DFT results

[r2SCAN+rVV10] F2 Ni1 O2 (P-1), +2.4% strain along [010], no Poisson relaxation (remark: without LO-TO splitting): top zone-centre optical mode = 1252 cm-1
[PET-OMat-S (machine-learned potential)] PtNi2Ga (P4/mmm) (remark: without LO-TO splitting): top zone-centre optical mode = 242 cm-1
[hybrid DFT (HSE06)] Al1 Hg2 Na1 S4 (I-42m) (remark: without LO-TO splitting): top zone-centre optical mode = 438 cm-1
[DFT-PBEsol] Ca4 Se1 Te3 (Cmmm), uniaxial strain ε = -3% along [010] (remark: without LO-TO splitting): top zone-centre optical mode = 251 cm-1
[DFT-PBEsol] Sc3GaN (Pm-3m) (remark: without LO-TO splitting): top zone-centre optical mode = 541 cm-1
[hybrid DFT (HSE06)] Mg4 Ni1 Rh1 (Cmmm), -2% isotropic strain within the (010) plane (remark: without LO-TO splitting): top zone-centre optical mode = 327 cm-1
[PET-OMAD-S (machine-learned potential)] Al1 As1 Ga4 N4 (R3m) (remark: without LO-TO splitting): top zone-centre optical mode = 659 cm-1
[PET-OMAD-S (machine-learned potential)] Ti2Pt2PbSi (P-4m2) (remark: without LO-TO splitting): top zone-centre optical mode = 319 cm-1
[hybrid DFT (HSE06)] Ni1 Si1 Sr1 (P4/nmm), +1% (001) biaxial strain, out-of-plane dimension fixed (remark: without LO-TO splitting): top zone-centre optical mode = 348 cm-1
[rVV10] Hf1 Se2 Te2 Ti1 (P3m1), -1% isotropic strain within the (0001) plane (remark: without LO-TO splitting): top zone-centre optical mode = 270 cm-1
[BEEF-vdW] Ni2AuCd (P4/mmm), +1% uniaxial strain along [100] (remark: without LO-TO splitting): top zone-centre optical mode = 205 cm-1
[SevenNet-l3i5 (machine-learned potential)] As2 Ba1 Cu1 (Cmcm), lattice parameters set to BaPdAs2 values (remark: without LO-TO splitting): top zone-centre optical mode = 162 cm-1
[DFT (r2SCAN)] C1 Mg2 Sc6 (Fm-3m) (remark: without LO-TO splitting): top zone-centre optical mode = 466 cm-1
[DFT-PBEsol] T-yttrium niobate (remark: without LO-TO splitting): top zone-centre optical mode = 785 cm-1 [expt.: YNbO4 (M fergusonite (monoclinic), C2/c): highest zone-centre phonon 815 cm⁻¹ (powder, Raman-active modes only, Raman spectroscopy)]
[DFT-PBEsol] K1 Nb2 O6 Rb1 (R3m) (remark: without LO-TO splitting): top zone-centre optical mode = 869 cm-1
[DFT (r2SCAN)] Ga1 Ti2 Zn1 (P4/mmm) (remark: without LO-TO splitting): top zone-centre optical mode = 323 cm-1
[PET-OMAD-S (machine-learned potential)] Al2 Ca1 Se4 (I422) (remark: without LO-TO splitting): top zone-centre optical mode = 411 cm-1
[HSEsol] Pd2 Y1 Zn1 (P4/mmm) (remark: without LO-TO splitting): top zone-centre optical mode = 223 cm-1
[r2SCAN+D3(BJ)] B1 Nb1 Te1 (R-3m) (remark: without LO-TO splitting): top zone-centre optical mode = 594 cm-1
[hybrid DFT (HSE06)] In1 Ir3 V2 (P4/mmm) (remark: without LO-TO splitting): top zone-centre optical mode = 311 cm-1
[DFT-PBEsol] anatase (titanium dioxide) (remark: without LO-TO splitting): top zone-centre optical mode = 618 cm-1 [expt.: highest zone-centre phonon 639 cm⁻¹ (anatase, powder, Raman)]
[PET-MAD-S 1.6+D3(BJ) (machine-learned potential)] Ag1 Cu1 Ge1 Hg1 Se4 (I-4), +1% isotropic strain within the (100) plane (remark: without LO-TO splitting): top zone-centre optical mode = 254 cm-1
[rVV10] tetraarsenic triselenide (R-3m) (remark: without LO-TO splitting): top zone-centre optical mode = 252 cm-1
[PET-OMAD-S+D3(BJ) (machine-learned potential)] As1 K1 S2 (P-3m1) (remark: without LO-TO splitting): top zone-centre optical mode = 287 cm-1
[PBEsol+SOC] FrCsAgScCl6 (F-43m) (remark: without LO-TO splitting): top zone-centre optical mode = 293 cm-1
[DFT-PBEsol] Ge1 Si3 Ti4 (Cmmm) (remark: without LO-TO splitting): top zone-centre optical mode = 386 cm-1
[GFN1-xTB (tight binding)] silicon carbide (P3m1) (remark: without LO-TO splitting): top zone-centre optical mode = 765 cm-1 [expt.: SiC (3C (zinc blende), F-43m): highest zone-centre phonon 797.5 cm⁻¹ (292 K, FTIR reflectance)]
[r2SCAN+D3(BJ)] beta-gallium selenide (P63/mmc), under 1 GPa pressure (remark: doubtful: the differences between the cells may be largely numerical noise or rounding; without LO-TO splitting): top zone-centre optical mode = 315 cm-1 [expt.: GaSe (hexagonal layered (beta), P63/mmc) at ambient pressure: highest zone-centre phonon 306.4 cm⁻¹ (single crystal, Raman scattering)]
[DFT-PBEsol] Ca1 F6 In1 Na1 (P3) (remark: without LO-TO splitting): top zone-centre optical mode = 424 cm-1
[DFT-PBEsol] O5 Se1 Ti6 (P-62m) (remark: without LO-TO splitting): top zone-centre optical mode = 489 cm-1
[DFT (r2SCAN)] Cs2 Se4 Tl1 V1 (I-42m), under 2 GPa pressure (remark: without LO-TO splitting): top zone-centre optical mode = 388 cm-1
[DFT (r2SCAN)] Sr2ZnN2 (C2/m) (remark: without LO-TO splitting): top zone-centre optical mode = 577 cm-1